* SrN2 (strontium nitride) in I4/mmm, no. 139: r2SCAN+rVV10 shear modulus G 40 GPa, Young's modulus (Y) 102 GPa
* Cu7V6O19 (copper vanadium oxide) in P-1, no. 2: r2SCAN+U bulk modulus B 134 GPa
* cubic Mg2Ge: r2SCAN max. principal κ_L (300 K, BTE, r2SCAN) 10.14 W m-1 K-1, r2SCAN gain in phonon thermal conductivity at 300 K with all elements monoisotopic 7.0 %
* Ba5In4Te4S7 in Imm2, no. 44: HSE06+D3 mean atomic volume 30.2 Å^3/atom [expt.: volume = 31.43 Å³/atom (293 K, diffraction)]
* Hf6ON2 in P-31m, (21-31) surface: r2SCAN surface energy per unit area 2.05 J/m2
* K2Zn5As4 (potassium zinc arsenide) in Cmcm, no. 63, (100) surface: r2SCAN+rVV10 ionisation energy 2.95 eV
* Cs2WO4 (cesium tungsten oxide) in Pnma, no. 62, (210) surface: r2SCAN+rVV10 surface energy per unit area 0.36 J/m2
* Ba2S3 (barium sulfide) in C2/c, no. 15: DD-RSH-CAM with spin-orbit coupling calculated E_gap 3.51 eV